First-principles data

compound & space group & functional & result & lab value \\
\hline
orthorhombic HgCdSBr & Cmmm, No. 65 & PBE & lattice parameter along the a axis 9.767 Å; b 17.629 Å; lattice constant c 5.455 Å & - \\
hexagonal Ce$_3$Ga$_3$Ge$_2$O$_{10}$S$_3$ & P$\bar{6}$2c, No. 190 & PBE0 & magnetization M 0.14 μ_B/atom & - \\
geikielite (MgTiO$_3$) & - & revPBE & elastic tensor component C$_{33}$ 243 GPa; elastic tensor component C$_{44}$ 67.4 GPa; elastic tensor component C$_{66}$ 87.1 GPa & - \\
MgCu2 & Fd-3m & PET-MAD (a learned potential that was trained on r2SCAN), at its own relaxed structure and not DFT's & formation energy from the elements -0.14 eV atom⁻¹ & formation enthalpy -38.09 kJ/mol (calorimetry) \\
cubic BaZrO$_3$ & Pm$\bar{3}$m, No. 221 & LAK & elastic tensor component C$_{33}$ 304 GPa; elastic tensor component C$_{44}$ 91.8 GPa; elastic tensor component C$_{66}$ 91.8 GPa & - \\
spinel MgCr$_2$O$_4$ & - & rVV10 & lattice parameter along the a axis 8.413 Å & a = 8.33 Å (spinel) \\
orthorhombic VAu$_2$ & Cmcm, No. 63 & PBE & mean atomic volume 16.8 Å^3/atom & volume 15.93 Å³/atom (diffraction) \\
FeB-type TiSi & - & B3LYP & lattice parameter along the a axis 6.569 Å; b 3.643 Å; lattice constant c 5.008 Å & a = 6.55, b = 3.64, c = 4.99 Å (published cell of synthetic TiSi, on the paper's own axes) \\
GaAs & - & HSE06 & optical permittivity ε$_{opt}$ 10.9 & electronic permittivity 10.8 (single crystal, low-frequency limit of interband (electronic) response) \\
tetragonal HgIn$_2$Te$_4$ & I$\bar{4}$2m, No. 121 & optB86b-vdW & elastic tensor component C$_{33}$ 37.6 GPa; elastic tensor component C$_{44}$ 17.8 GPa; elastic tensor component C$_{66}$ 23.6 GPa & C33 44.7 GPa (defect stannite, single crystal, 77 K, ultrasonic), C44 21.4 GPa (defect stannite, single crystal, ultrasonic pulse superposition), C66 24.1 GPa (defect stannite, single crystal, ultrasonic pulse superposition) \\
sanmartinite (ZnWO$_4$) & - & MS2 & incompressibility 158 GPa & bulk modulus 145 GPa (wolframite) \\
LiF & - & PBE0 & mean atomic volume 8.1 Å^3/atom & volume 8.17 Å³/atom (diffraction) \\